Simulation summary

r2SCAN+D3(BJ)-ATM+SOC predicts that the (010) surface of SrPtCuAl5 [Imm2] (18.2 Å film) has a mean density of states in a window of roughly ±0.2 eV centred on E$_{F}$ of 0.289 states/eV per atom.
BEEF-vdW gives the (100) surface plane of YRh$_{2}$GaSi [P4/nmm] (slab thickness = 6.1 Å) a mean density of states in a window of roughly ±0.2 eV centred on E$_{F}$ of 0.468 states/eV per atom.
r2SCAN predicts that the (100) surface of TlFeSe2 [C2/m] (15.4 Å film) (remark: not the ground state; doubtful) has a mean density of states in a window of roughly ±0.2 eV centred on E$_{F}$ of 0.660 states/eV per atom.
HSE06 gives ThCr2Si2-type RbCo$_{2}$Se$_{2}$ a mean density of states in a window of roughly ±0.2 eV centred on E$_{F}$ of 0.135 states/eV per atom, a spin polarization near E$_{F}$ of -100 % and a max. atomic spin moment m$_{s}$ of 2.333 μB. Experiment gives it an ordered moment of 0.59 μB (single crystal, for Co, SQUID-VSM magnetisation).
PBEsol predicts that the (10$\bar{1}$0) surface plane of Mg$_{2}$RhSi [P6$_{3}$/mmc] (slab thickness = 10.8 Å) (remark: doubtful) has a mean density of states in a window of roughly ±0.2 eV centred on E$_{F}$ of 0.407 states/eV per atom.
r2SCAN+SOC gives Cu$_{3}$Sn [Pm$\bar{3}$m] a mean density of states in a window of roughly ±0.2 eV centred on E$_{F}$ of 0.266 states/eV per atom and a mean Fermi velocity ⟨v$_{F}$⟩ of 11.27 10⁵ m/s.
r2SCAN predicts that the (010) surface plane of Cu$_{2}$GeTe$_{3}$ (copper germanium telluride) [Imm2] (slab thickness = 12.6 Å) has a mean density of states in a window of roughly ±0.2 eV centred on E$_{F}$ of 0.151 states/eV per atom.
MVS gives the (110) surface of HfAuCuZn [F-43m] (6.7 Å film) a mean density of states in a window of roughly ±0.2 eV centred on E$_{F}$ of 0.595 states/eV per atom.
r2SCAN gives Au$_{3}$In$_{3}$Sn$_{2}$ [Pmm2] a mean density of states in a window of roughly ±0.2 eV centred on E$_{F}$ of 0.386 states/eV per atom.
r2SCAN+SOC predicts that the (110) surface plane of TiRh$_{2}$Al$_{3}$ [P4/mmm] (slab thickness = 8.3 Å) has a mean density of states in a window of roughly ±0.2 eV centred on E$_{F}$ of 0.609 states/eV per atom.
TM gives Y2Rh2Au [P4/mbm] a mean density of states in a window of roughly ±0.2 eV centred on E$_{F}$ of 0.592 states/eV per atom.
MS-B86bl gives the (010) surface of TiNb2Mo3 [Cmm2] (9.0 Å film) a mean density of states in a window of roughly ±0.2 eV centred on E$_{F}$ of 1.164 states/eV per atom.
HSE06 predicts that Hf$_{2}$NiCu$_{3}$Al$_{2}$ [P3m1] has a mean density of states in a window of roughly ±0.2 eV centred on E$_{F}$ of 0.274 states/eV per atom.
r2SCAN predicts that the (0001) surface plane of TiAl (titanium aluminide) [R$\bar{3}$m] (slab thickness = 9.1 Å) has a mean density of states in a window of roughly ±0.2 eV centred on E$_{F}$ of 0.408 states/eV per atom.
LDA predicts that a (0001) thin film of Ru$_{2}$IrO$_{6}$ (thickness ≈ 8 Å, indexed as {111} in the underlying cubic cell) has a mean density of states in a window of roughly ±0.2 eV centred on E$_{F}$ of 0.422 states/eV per atom.
PBEsol gives AgIn$_{4}$ [I4/m] a mean density of states in a window of roughly ±0.2 eV centred on E$_{F}$ of 0.454 states/eV per atom.